When ZrSn2Se6 [P-3m1] is calculated with rVV10 (remark: without LO-TO splitting), the highest Γ-point phonon frequency is 237 cm⁻¹.
When AgAl₂O₃I [Cm, monoclinic] is calculated with DFT (r2SCAN) (remark: without LO-TO splitting), the highest Γ-point phonon frequency is 888 cm⁻¹.
When Ge₃SeTe₂ [P3m1, trigonal] is calculated with DFT (PBEsol) (remark: without LO-TO splitting), the highest Γ-point phonon frequency is 182 cm⁻¹.
We ran hybrid DFT (HSE06) on BeCd₄Se₂Te₃ [Cm, monoclinic] (remark: without LO-TO splitting) and found that its highest Γ-point phonon frequency is 476 cm⁻¹.
When Mn2CoGa [F-43m] (+3.6% biaxial strain in the (001) plane, other dimensions held) is calculated with DFT (PBEsol) (remark: doubtful; without LO-TO splitting), the highest Γ-point phonon frequency is 257 cm⁻¹.
Measurements on unstrained WS2 (P63/mmc) find a highest zone-centre phonon of 438.3 cm⁻¹ (powder, 300 K, infrared reflectance). We ran optB88-vdW on 3R-tungsten(IV) sulfide [R3m, rhombohedral] (-0.8% uniaxial strain along [1-100]) (remark: without LO-TO splitting) and found that its highest Γ-point phonon frequency is 426 cm⁻¹.
When YRu [P6₃/mmc, hexagonal] is calculated with HSE03 (remark: without LO-TO splitting), the highest Γ-point phonon frequency is 328 cm⁻¹.
When InGaSTe [P3̄m1, trigonal] is calculated with r2SCAN+D3(BJ) (remark: without LO-TO splitting), the highest Γ-point phonon frequency is 280 cm⁻¹.
When Ta₆O [C2/m, monoclinic] (+2.4% biaxial strain in the (001) plane, other dimensions held) is calculated with SevenNet-0 (machine-learned potential) (remark: without LO-TO splitting), the highest Γ-point phonon frequency is 418 cm⁻¹.
We ran hybrid DFT (HSE06) on L12 NbRh₃ (+1.5% biaxial strain in the (110) plane) (remark: without LO-TO splitting) and found that its highest Γ-point phonon frequency is 238 cm⁻¹.
We ran r2SCAN+D3(BJ)-ATM on AlGaSe₅ [I4̄, tetragonal] (at 0.5 GPa) (remark: without LO-TO splitting) and found that its highest Γ-point phonon frequency is 388 cm⁻¹.
When YHfGe [P4/nmm, tetragonal] is calculated with hybrid DFT (HSE06) (remark: without LO-TO splitting), the highest Γ-point phonon frequency is 187 cm⁻¹.